First-principles data

With rev-vdW-DF2, we obtain for ordered W0.25Mo0.75Se2 [P-6m2] (+0.5% (0001) biaxial strain) an a of 3.319 Å, a lattice constant c of 26.02 Å, a density of 7.383 g/cm3, an avg. NN distance rNN of 2.544 Å, a d_min(Mo–first shell) of 2.543 Å and a longest Mo–neighbour distance in the first coordination sphere of 2.543 Å.
Calculations on ordered W0.5Mo0.5S1.25Se0.75 [P3m1] with PBE+D3(BJ) yield an a of 3.198 Å, a lattice constant c of 24.68 Å, a density of 7.269 g/cm3, an avg. NN distance rNN of 2.448 Å, a d_min(S–first shell) of 2.409 Å and a longest S–neighbour distance in the first coordination sphere of 2.411 Å.
Calculations on FeCo2NiB2 [Fmm2] (-1% (100) biaxial strain) with PBEsol yield an a of 4.205 Å, a b-axis lattice constant of 6.980 Å, a lattice constant c of 6.880 Å, a density of 8.355 g/cm3, an avg. NN distance rNN of 2.097 Å and a d_min(B–first shell) of 2.088 Å.
With PBE+U, we obtain for Sr2Sc2CoO6 [Cmce] an a of 5.118 Å, a b-axis lattice constant of 21.68 Å and a lattice constant c of 5.829 Å.
As measured, Cs2NaInCl6 (Fm-3m) has a = 10.53 Å (cubic double perovskite, 300 K, powder X-ray diffraction refinement). With PBEsol, we obtain for double perovskite Cs2NaInCl6 an a of 10.49 Å, a density of 3.541 g/cm3, an avg. NN distance rNN of 2.776 Å, a d_min(Cl–first shell) of 2.515 Å and a longest Cl–neighbour distance in the first coordination sphere of 2.733 Å.
Calculations on Li2IrFeO4 [R-3m] (at 6 GPa) with PBE (remark: doubtful: the run may have ended in a false, metastable or unconverged electronic or spin state) yield an a of 2.978 Å, a lattice constant c of 28.12 Å, a density of 7.519 g/cm3, an avg. NN distance rNN of 2.054 Å, a d_min(Fe–first shell) of 2.010 Å and a longest Fe–neighbour distance in the first coordination sphere of 2.010 Å.
With PBE+D3(BJ), we obtain for BiAuH2F2 [R3m] an a of 3.491 Å, a lattice constant c of 26.01 Å and a mean distance d_avg of the 7 nearest atoms from the Bi site of 2.256 Å.
Experimentally, InGaZnO4 (R-3m) has a density of 6.1 g/cm³ (single crystal, epitaxial film, X-ray reflectivity). With PBE, we obtain for InGaZnO4 [R3m] (+1.5% (0001) biaxial strain) an a of 3.406 Å, a lattice constant c of 25.74 Å, a density of 6.046 g/cm3, an avg. NN distance rNN of 2.014 Å, a d_min(O–first shell) of 1.962 Å and a longest O–neighbour distance in the first coordination sphere of 2.235 Å.